First-principles data

Within PBE, face-centered cubic cobalt metal is found to have a total magnetic moment per atom of 1.63 μ_B/atom. Measurements on it find a saturation moment per atom of 1.7 μB (fcc, approximate value).

A 2D sheet of CoO₂ (cobalt(IV) oxide) (parallel bilayer, O-on-Co stacking) was studied in LDA, where its total magnetic moment per atom equals 0.29 μ_B/atom.

Within PBE+D3(BJ), a 2D sheet of Cr₂S₂Se (180°-twisted bilayer, S-on-Cr stacking) is found to have a total magnetic moment per atom of 0.89 μ_B/atom.

Within WC, FeNi₂ (P6̄m2) is found to have a total magnetic moment per atom of 1.26 μ_B/atom. Experiment gives FeNi2 (alloy, Fm-3m) a saturation moment per atom of 1.444 μB (2 K, SQUID).

Within r2SCAN, CoNi₂Cu₃ (P3m1) is found to have a total magnetic moment per atom of 0.46 μ_B/atom.

V₂TaNbO₈ (P4̄m2) (superlattice with a 2 + 2 repeat) was studied in r2SCAN, where its total magnetic moment per atom equals 0.33 μ_B/atom.

InMnO₃ (P6₃/mmc) was studied in PW91 (remark: not the ground state), where its total magnetic moment per atom equals 0.79 μ_B/atom.

Within LDA (VWN), a 2D sheet of CoBr₂ (cobaltous bromide) (parallel bilayer, Br-on-Co stacking) is found to have a total magnetic moment per atom of 1.00 μ_B/atom.

Bi₂AlRuO₆ (R3) (superlattice with a 2 + 2 repeat) was studied in PBE, where its total magnetic moment per atom equals 0.10 μ_B/atom.

Within PBEsol, Co₂PdPtNi₂ (P3m1) (superlattice with a 2 + 2 repeat) is found to have a total magnetic moment per atom of 0.90 μ_B/atom.

Within PBEsol, TiWV₂O₈ (P2) (superlattice with a 2 + 2 repeat) is found to have a total magnetic moment per atom of 0.33 μ_B/atom.

MnFeCo₂Pt₂Ni₂ (P4mm) (superlattice with a 1 + 1 repeat) was studied in PBE, where its total magnetic moment per atom equals 1.39 μ_B/atom.

ordered EuS₀.₅Te₀.₅ (P4/mmm) was studied in r2SCAN+rVV10, where its total magnetic moment per atom equals 3.49 μ_B/atom.

Within PBE+D3(BJ), AlVSe2S2 (P2/m) (2 + 2 superlattice) is found to have a total magnetic moment per atom of 0.05 μ_B/atom.

VMoSSeTe₂ (P3m1) (superlattice with a 1 + 1 repeat) was studied in RPBE, where its total magnetic moment per atom equals 0.14 μ_B/atom.

Within PBEsol, Co4Mn2TiSb (P4/nmm) (2 + 2 superlattice) is found to have a total magnetic moment per atom of 1.37 μ_B/atom.